Simulation summary

Within PET-OMat-S (machine-learned potential), Pt2Cu2Al (space group R-3m) is found to have an elastic stiffness coefficient c44 of 47.23 GPa, a Poisson's ratio from the Hill-averaged bulk and shear moduli of 0.332, a longitudinal wave speed cL in a polycrystal of 4.452 km s⁻¹, a transverse sound velocity vt of the polycrystalline aggregate of 2.233 km s⁻¹ and a Debye characteristic temperature from elastic data of 309.0 K.
Within AM05, Zr4RuAu (space group P4/mmm) (remark: doubtful: it includes the strain energy of another functional's geometry) is found to have a ΔHf of -0.41 eV atom⁻¹.
As measured, P (Cmce) has a volume of 19.03 Å³/atom (293 K, diffraction). P (space group R-3m) was studied in HSE06+D3, where its cell volume per atom equals 28.5 Å3/atom.
TiCoNi2 (space group P4/mmm) (at the lattice parameters of TiNi2Pd) was studied in LAK (remark: doubtful), where its magnetic moment per atom equals 0.22 μB/atom.
VW4Ge3 (space group I4/mcm) (+0.75% (001) biaxial strain) was studied in SevenNet-0 (machine-learned potential), where its cell volume per atom equals 15.1 Å3/atom.
Within HSE06, ordered MgHf0.5Ti0.5N2 (space group P-1) (P-1 ordering) (remark: doubtful: the cells may differ in a second way, such as a distortion that only some of them made, so their differences needn't come from the stated change) is found to have a calculated energy band gap of 1.68 eV.
Within PBEsol, SbNO (space group I212121) (-4.5% [001] uniaxial strain) is found to have a harmonic average of the effective mass of holes over crystal directions of 2.479 m₀, a strain energy of 1.642 meV/atom and a uniaxial tensile stress (negative in compression) of -0.575 GPa.
In experiments on unstrained CaMn2P2 (P-3m1), the ordered moment is 4.2 μB (single crystal, for Mn, 6 K, single-crystal neutron diffraction). CaMn2P2 (space group I4/mmm) (+1% (001) biaxial strain) was studied in TM, where its near-Fermi-level density of states (DOS, window half-width ≈ 0.2 eV) equals 0.663 states/eV per atom, its degree of spin polarisation around EF equals -48.86 % and its max. atomic spin moment ms equals 1.158 μB.
Within PET-OMat-S (machine-learned potential), ordered Mg0.4Cd0.6S0.8Te0.2 (space group R3m) is found to have a lowest zone-center optical phonon frequency (negative if imaginary) of 27.44 cm⁻¹.
Within SevenNet-l3i5 (machine-learned potential), Cr2HfVN4 (space group R3m) is found to have a cell volume per atom of 9.4 Å3/atom.
Within PBEsol, ScInSe2 (space group R-3m) is found to have a B0 of 47 GPa.
Within mBEEF, Y3Ga2PbGe (space group Cm) (remark: doubtful: it includes the strain energy of another functional's geometry) is found to have a ΔHf of -0.75 eV atom⁻¹.